niobium tungsten selenide (NbWSe4) (space group P-6m2), As(Se) defect (next to 3 Nb), 1 in 16; GFN1-xTB (tight binding); average DOS within approximately ±0.4 eV of the Fermi level 0.625 states/eV per atom
SnSi4C3Ge2 (space group P3m1); r2SCAN+D3(BJ); average DOS within approximately ±0.4 eV of the Fermi level 0.110 states/eV per atom
Si4C (space group I-4m2), Sb substituting for Si (site 5 of 5), 6.25% Sb; r2SCAN; average DOS within approximately ±0.4 eV of the Fermi level 0.132 states/eV per atom
iridium niobium vanadium oxide (Ir2NbVO8) (space group Pmmm), F(O) defect (next to 1 Ir and 2 Nb), 1 in 16; PBEsol; average DOS within approximately ±0.4 eV of the Fermi level 0.427 states/eV per atom; spin polarization P close to the Fermi level 27.74 %; net spin magnetisation per cell 1.2 Bohr magnetons; largest single-site spin moment (m_max) 0.645 Bohr magnetons
Ta3NbC4 (space group Pmmm), neutral C vacancy (site 2 of 3), 32-atom cell; PBEsol; average DOS within approximately ±0.4 eV of the Fermi level 0.336 states/eV per atom
cobalt copper silicide (CoCuSi2) (space group Pmc2_1); r2SCAN+rVV10; average DOS within approximately ±0.4 eV of the Fermi level 0.284 states/eV per atom
MgCd2Zn2CoO6 (space group Cm); PBEsol; average DOS within approximately ±0.4 eV of the Fermi level 0.197 states/eV per atom; spin polarization P close to the Fermi level -80.57 %; largest single-site spin moment (m_max) 2.580 Bohr magnetons
nickel palladium silicide (Ni3PdSi4) (space group Pm), In(Si) defect (site 4 of 4), 25% In; r2SCAN; average DOS within approximately ±0.4 eV of the Fermi level 0.277 states/eV per atom
SrAu2 (space group P6/mmm), neutral Sr vacancy, 36-atom cell; revTPSS; average DOS within approximately ±0.4 eV of the Fermi level 0.301 states/eV per atom
Li3Ag3Sn2 (space group Pmmm), Zn substituting for Ag (site 1 of 3), 16.7% Zn; rSCAN; average DOS within approximately ±0.4 eV of the Fermi level 0.292 states/eV per atom
ordered Hf0.8Ti0.2Se2 (space group C2/m), Bi(Hf) defect (site 2 of 2), 12.5% Bi; LDA (remark: doubtful); average DOS within approximately ±0.4 eV of the Fermi level 0.172 states/eV per atom
NbWSe3Te (space group P3m1), Bi substituting for Te, 25% Bi; optB86b-vdW; average DOS within approximately ±0.4 eV of the Fermi level 0.399 states/eV per atom
hafnium tantalum niobium carbide (HfTaNbC3) (space group Imm2), V(Nb)× defect, 30-atom cell; rev-vdW-DF2; average DOS within approximately ±0.4 eV of the Fermi level 0.258 states/eV per atom
ordered PtGe0.5Si0.5 (space group P4mm), Ge(Pt)× defect (next to 4 Ge and 2 Si), 32-atom cell; r2SCAN; average DOS within approximately ±0.4 eV of the Fermi level 0.288 states/eV per atom
Si3GeSn2 (space group P3m1), V(Si)× defect (next to 3 Ge and 1 Si), 24-atom cell; PBEsol; average DOS within approximately ±0.4 eV of the Fermi level 0.212 states/eV per atom
tantalum vanadium carbide (Ta2VC3) (space group C2/m); LDA; average DOS within approximately ±0.4 eV of the Fermi level 0.443 states/eV per atom
AuBe (space group P213), neutral Be-on-Au antisite, 32-atom cell; PBEsol (remark: doubtful: the average over energy may be far from the value at the Fermi level itself, and can even change the other way); average DOS within approximately ±0.4 eV of the Fermi level 0.172 states/eV per atom
Hf2ZrNbO8 (space group C222); PBE; average DOS within approximately ±0.4 eV of the Fermi level 0.322 states/eV per atom
Y-Pd compound Y3Pd4 (space group R-3), Au(Pd) defect (site 2 of 3), 12.5% Au; PBE; average DOS within approximately ±0.4 eV of the Fermi level 0.570 states/eV per atom
Rb-Bi compound RbBi2 (space group Fd-3m); PW91 (remark: doubtful); average DOS within approximately ±0.4 eV of the Fermi level 0.564 states/eV per atom
TaW2N3 (space group Amm2), C substituting for N (next to 6 W), under -1.5% of biaxial strain in the (100) plane ({0001} on the underlying hexagonal axes), 6.67% C; PBE; average DOS within approximately ±0.4 eV of the Fermi level 0.393 states/eV per atom
GaAlNP (space group Pmm2), Zn(Ga) defect, 1 in 8; PBE; average DOS within approximately ±0.4 eV of the Fermi level 0.127 states/eV per atom
ruthenium monoaluminide (space group P4/mmm), In(Al) defect, under -2.4% of biaxial strain in the (001) plane, 1 in 16; PBE; average DOS within approximately ±0.4 eV of the Fermi level 0.713 states/eV per atom
iron monoxide (space group P4_2/mmc); PBE+U (remark: not the ground state); average DOS within approximately ±0.4 eV of the Fermi level 0.033 states/eV per atom; spin polarization P close to the Fermi level -21.00 %; largest single-site spin moment (m_max) 3.758 Bohr magnetons; vs measured: FeO (Fm-3m): ordered moment = 4.03 μB (for Fe, for the composition Fe₀.₉₉O, at 8 K, by neutron diffraction, on a powder)
Sc2PCl3 (space group P4/mmm), Hf substituting for Sc, 1 in 8; PBE; average DOS within approximately ±0.4 eV of the Fermi level 0.276 states/eV per atom
Si2CGe (space group P-4m2), As(Ge) defect, 1 in 8; LDA; average DOS within approximately ±0.4 eV of the Fermi level 0.128 states/eV per atom
rocksalt gallium monoarsenide (space group Fm-3m); PBEsol (remark: doubtful); average DOS within approximately ±0.4 eV of the Fermi level 0.485 states/eV per atom
anti-NiAs-type niobium(III) nitride, Zr(Nb) defect, 1 in 18; PBE; average DOS within approximately ±0.4 eV of the Fermi level 0.241 states/eV per atom
lithium copper titanium sulfide (LiCuTi4S8) (space group F-43m); r2SCAN (remark: doubtful); average DOS within approximately ±0.4 eV of the Fermi level 0.475 states/eV per atom
tin lead germanide (SnPbGe2) (space group Pmm2), In(Sn) defect, 12.5% In; r2SCAN; average DOS within approximately ±0.4 eV of the Fermi level 0.189 states/eV per atom
body-centered cubic gold; PBEsol; average DOS within approximately ±0.4 eV of the Fermi level 0.281 states/eV per atom
RuB2-type osmium diboride, C(B) defect, 12.5% C; MS2; average DOS within approximately ±0.4 eV of the Fermi level 0.245 states/eV per atom